HSE06 run on GaN, under biaxial strain of -1% in the (10-10) plane finished: calculated band gap = 3.28 eV; vs experiment: unstrained GaN (P63mc): band gap 3.44 eV (direct)
AM05 run on frankdicksonite (BaF2), under biaxial strain of -1% in the (001) plane finished: calculated band gap = 7.09 eV; vs experiment: unstrained BaF2 (Fm-3m): band gap 10.6 eV (probably a direct gap, at 298 K, by two-photon absorption)